Calculated properties

When NaAuBaSe2 (sodium gold barium selenide) (P2/c) is calculated with PBEsol, the cell volume per atom is 29.0 Å³ per atom.
We ran r2SCAN+SOC on intermetallic LaHfPd2 (P4/mmm) and found that its cell volume per atom is 21.2 Å³ per atom.
We ran r2SCAN+rVV10 on intermetallic Ag3NiAl4 (P4/mmm) and found that its cell volume per atom is 15.0 Å³ per atom.
When Ti2SnSSe5 (P3m1) is calculated with rVV10, the cell volume per atom is 23.7 Å³ per atom.
We ran PET-OMAD-S+D3(BJ) (machine-learned potential) on Ag2HgSnSe2S2 (C2) and found that its cell volume per atom is 24.6 Å³ per atom.
We ran SevenNet-l3i5 (machine-learned potential) on InPOTeSe2 (P1) and found that its cell volume per atom is 29.6 Å³ per atom.
We ran r2SCAN on YHfPt4Ga2 (P-6m2) and found that its cell volume per atom is 17.9 Å³ per atom.
When AsOF (Pna21) is calculated with HSE06+D3(BJ), the cell volume per atom is 17.1 Å³ per atom.
We ran rVV10 on NbSn3S8 (niobium tin sulfide) (P-3m1) (at p = 0.5 GPa) and found that its cell volume per atom is 22.8 Å³ per atom.
When ScCu2Si2 (scandium copper silicide) (Fmmm) is calculated with r2SCAN, the cell volume per atom is 14.5 Å³ per atom.
Measurements on ZnAl2O4 (Fd-3m) find a volume of 9.46 Å³/atom (diffraction). When zinc aluminate spinel is calculated with HSE06, the cell volume per atom is 9.4 Å³ per atom.
We ran BLYP on intermetallic MgMoRh2 (P4/mmm) and found that its cell volume per atom is 15.6 Å³ per atom.
When intermetallic Eu2CuZn (R3m) is calculated with optPBE-vdW, the cell volume per atom is 28.6 Å³ per atom.
We ran PBEsol on AlBP2 (Pmn21) and found that its cell volume per atom is 15.5 Å³ per atom.
We ran HSE06 on LaCuP (lanthanum copper phosphide) (I41md) and found that its cell volume per atom is 20.1 Å³ per atom.
We ran r2SCAN on WZn7 (Fm-3m) and found that its cell volume per atom is 14.2 Å³ per atom.
We ran r2SCAN on ZrW2B2 (zirconium tungsten boride) (I4/mmm) and found that its cell volume per atom is 13.1 Å³ per atom.
We ran r2SCAN on intermetallic VPd2Au (P4/mmm) (+0.75% [100] uniaxial strain) and found that its cell volume per atom is 15.1 Å³ per atom.
When InGaPSb (Pmm2) (+1% (100) biaxial strain) is calculated with PET-OMat-S (machine-learned potential), the cell volume per atom is 28.5 Å³ per atom.
We ran MS-B86bl on tungsten diarsenide (C2/m) (-1% (001) biaxial strain) and found that its cell volume per atom is 16.6 Å³ per atom.
We ran r2SCAN+SOC on intermetallic Mg4CuGa (I422) (+3% (100) biaxial strain) and found that its cell volume per atom is 19.3 Å³ per atom.
When ordered ScTe0.5S0.5 (P63/mmc) is calculated with PBEsol, the cell volume per atom is 20.2 Å³ per atom.
When Pb2Ge3SeTe4 (Imm2) is calculated with PET-OMat-S (machine-learned potential), the cell volume per atom is 31.0 Å³ per atom.
We ran rVV10 on intermetallic CuGaAl (F-43m) and found that its cell volume per atom is 16.5 Å³ per atom.
When Zr2As (zirconium arsenide) (I4/mmm) (+1% [001] uniaxial strain) is calculated with r2SCAN, the cell volume per atom is 19.8 Å³ per atom.
When TiF (R-3m) (at 1.5 GPa) is calculated with rVV10, the cell volume per atom is 13.1 Å³ per atom.
Experiment gives unstrained CoSi2 (Fm-3m) a volume of 12.87 Å³/atom (diffraction). When CaF2-type cobalt disilicide (+2% (111) biaxial strain) is calculated with CHGNet 0.3.0 (machine-learned potential), the cell volume per atom is 13.0 Å³ per atom.
We ran PBEsol on intermetallic FeCoPt2Ni4 (C222) and found that its cell volume per atom is 11.8 Å³ per atom.
Experimentally, FeS (P-62c) has a volume of 15.08 Å³/atom (294 K, diffraction). We ran HSE06 on FeS (P63/mmc) and found that its cell volume per atom is 13.1 Å³ per atom.
When MgZnSi (magnesium zinc silicide) (F-43m) is calculated with LDA, the cell volume per atom is 17.9 Å³ per atom.
We ran LDA on Ge2Sn4SiC (Amm2) (-1.6% [100] uniaxial strain) and found that its cell volume per atom is 23.5 Å³ per atom.
In the lab, K2SO4 (Pnma) shows a volume of 15.50 Å³/atom (diffraction). We ran TM on K2SO4 (I4/mmm) and found that its cell volume per atom is 12.6 Å³ per atom.